Simulation summary

Calculations on 2H-MoSSe [P63mc] ((0001)-plane biaxial strain: +2%) with PET-MAD-S 1.6+D3(BJ) (machine-learned potential) yield an average volume per atom of 20 A^3/atom.
With PBEsol, we obtain for AlP3N4 [P-43m] an average volume per atom of 11 A^3/atom.
Calculations on Ti2Ga [P63/mmc] ((0001)-plane biaxial strain: -3%) with PBEsol yield an average volume per atom of 15 A^3/atom. Experimentally, unstrained Ti2Ga (P63/mmc) has a volume of 16.15 Å³/atom (diffraction).
With PBE, we obtain for rock-salt NbC [Fm-3m] an average volume per atom of 11 A^3/atom. In experiments on it, the volume is 11.16 Å³/atom (diffraction).
With SevenNet-0 (machine-learned potential), we obtain for NiSi3P4 [I-42m] an average volume per atom of 18 A^3/atom. Measurements on NiSi3P4 (I-42m) find a volume of 17.22 Å³/atom (diffraction).
With r2SCAN, we obtain for Ti2CGe MAX phase [P63/mmc] (pressure: 12 GPa) an average volume per atom of 12 A^3/atom.
With MS2, we obtain for ordered Si0.5Ge0.5 [P-6m2] an average volume per atom of 21 A^3/atom.
With Stillinger-Weber (force field), we obtain for zinc-blende ZnS [F-43m] (at 12 GPa) an average volume per atom of 18 A^3/atom. Measurements on ZnS (F-43m) at ambient pressure find a volume of 19.78 Å³/atom (diffraction).
Calculations on CuPt-ordered InP0.5As0.5 with PBEsol yield an average volume per atom of 27 A^3/atom.
Calculations on half-Heusler MgNiSb [F-43m] with LDA yield an average volume per atom of 18 A^3/atom.
With rev-vdW-DF2, we obtain for ScCuS2 [P3m1] (+0.8% uniaxial strain parallel to [0001]) an average volume per atom of 18 A^3/atom. As measured, unstrained ScCuS2 (P3m1) has a volume of 18.40 Å³/atom (diffraction).
Calculations on rock-salt YSe [Fm-3m] with PET-OMAD-S (machine-learned potential) yield an average volume per atom of 23 A^3/atom. Experiment gives it a volume of 23.76 Å³/atom (diffraction).
With r2SCAN, we obtain for beta′-ZnCu an average volume per atom of 12 A^3/atom. Experimentally, it has a volume of 12.77 Å³/atom (diffraction).
With PET-OMat-S (machine-learned potential), we obtain for InGaO3 II (-1.6% uniaxial strain parallel to [0001]) an average volume per atom of 12 A^3/atom. As measured, unstrained InGaO3 (P63/mmc) has a volume of 11.42 Å³/atom (diffraction).
Calculations on TaMo2 [P-3m1] with PET-MAD-S 1.6 (machine-learned potential) yield an average volume per atom of 16 A^3/atom.
Calculations on fcc Li with PBEsol yield an average volume per atom of 20 A^3/atom. In the lab, it shows a volume of 21.35 Å³/atom (diffraction).